Within r2SCAN+U, RbFeO3 (space group P63/mmc) is found to have a V/N of 15.2 Å3/atom.
Within DFT (r2SCAN), La2YBC3 (space group P4/mmm) is found to have a heat of formation of -0.41 eV per atom.
TlCd2AuTe3 (space group Cmcm) was studied in r2SCAN+rVV10, where its V/N equals 31.1 Å3/atom.
C3H2N2Cl12 (space group C2) was studied in r2SCAN+D4, where its heat of formation equals -0.20 eV per atom.
Within r2SCAN+rVV10, K2PdBi2 (space group Cmcm) is found to have a calculated density of 6.00 g cm⁻³, an energy above the convex hull of competing phases of -10 meV atom⁻¹ and a cohesive energy of the solid of 2.73 eV per atom.
Within r2SCAN+U, NaFe2O3 (space group P21) is found to have a V/N of 10.6 Å3/atom. When NaFe2O3 (P-3m1) is measured, the volume is 10.42 Å³/atom (diffraction).
Na2Be4SiAs2 (space group I4/mmm) was studied in HSEsol, where its calculated Eg (direct) equals 0.25 eV, its calculated density equals 3.14 g cm⁻³ and its energy above the convex hull of competing phases equals 90 meV atom⁻¹.
double perovskite Ba2MgWO6 (space group Fm-3m) was studied in DFT (r2SCAN), where its ΔE for O2 release equals 8.74 eV per molecule and its first-stage gravimetric O2 release capacity equals 8.3 %.